Calculated properties

[r²SCAN+D4] rhombohedral BiInSb2Te6 (R3m, #160) (remark: doubtful: the gap is so narrow that the bands may be crossed or inverted): calculated band gap = 0.09 eV
[r2SCAN] monoclinic SnGeSeTe (P21/m, #11) (remark: doubtful: it includes the strain energy of another functional's geometry): formation energy = -0.18 eV per atom
[PBEsol] ilmenite lithium niobate, -0.5% biaxial strain in the (0001) plane: static dielectric constant = 21.6 [lab value: unstrained LiNbO3 (R3c): static permittivity = 28 (single crystal, along polar axis)]
[PBEsol] cubic MgCd3O4 (P-43m, #215), -1.5% uniaxial strain along [110] (remark: without LO-TO splitting): highest zone-center phonon frequency = 493 cm⁻¹
[PBEsol] CdZnS2 (R3m): calculated smallest direct gap = 1.238 eV
[PBEsol] rhombohedral ErScO2 (R-3m, #166): net magnetic moment = 0.68 μB per atom
[BLYP] Li2O (Fm-3m), +4.5% uniaxial strain along [001]: energy relative to the unstrained cell = 9.904 meV/atom, uniaxial stress, positive in tension = 8.585 GPa
[r2SCAN] Rh2NiSb (I4/mmm): density = 11.12 g/cm³, mean distance to the nearest neighbour = 2.685 Å, lattice constant a = 4.033 Å, lattice constant c = 7.090 Å, mean distance from the Ni site to its 12 nearest neighbours = 2.740 Å
[r2SCAN] WZ indium phosphide, -4.5% biaxial strain in the (10-10) plane, other dimensions held: calculated band gap = 1.37 eV [lab value: InP (P63mc): band gap = 1.42 eV (nanostructure, 300 K, photoluminescence)]
[PET-OMAD-S (machine-learned potential)] trigonal Hg4Zn2S3Se3 (P3m1, #156), -2.25% biaxial strain in the (0001) plane, other dimensions held: energy relative to the unstrained cell = 9.964 meV/atom, mean in-plane stress, positive in tension = -3.002 GPa
[AM05] monoclinic Zr3Ti6CN2 (C2/m, #12): density of states within about 0.4 eV of the Fermi level = 0.718 states/eV per atom
[PBEsol+DMFT] PtNiGeSi (Pmm2), at 7.5 GPa: largest lasting moment of a d shell in the paramagnet = 0.030 μB, largest instantaneous moment of a d shell = 0.971 μB, mass enhancement of the quasiparticles = 1.066
[PBEsol] W4Nb3 (R-3m): density of states within about 0.2 eV of the Fermi level = 0.475 states/eV per atom, shear modulus (Hill average) = 103.6 GPa, Young's modulus (Hill average) = 274.3 GPa, elastic constant C11 = 393.8 GPa, elastic constant C12 = 185.3 GPa, elastic constant C13 = 201.2 GPa
[PBEsol] trigonal Mg3Cd2ZnS6 (P3m1, #156): elastic constant C13 = 44.24 GPa, elastic constant C33 = 97.36 GPa, elastic constant C44 = 16.83 GPa, Poisson's ratio (Hill average) = 0.359, longitudinal speed of sound in a polycrystal = 5.053 km/s, transverse speed of sound in a polycrystal = 2.373 km/s
[r²SCAN+rVV10] rhombohedral Cd2Mn3SSe4 (R3m, #160) (remark: not the ground state; doubtful: it includes the strain energy of another functional's geometry): formation energy = -0.84 eV per atom
[HSE06] V4MoC4 (I4/m): calculated band gap = 0.00 eV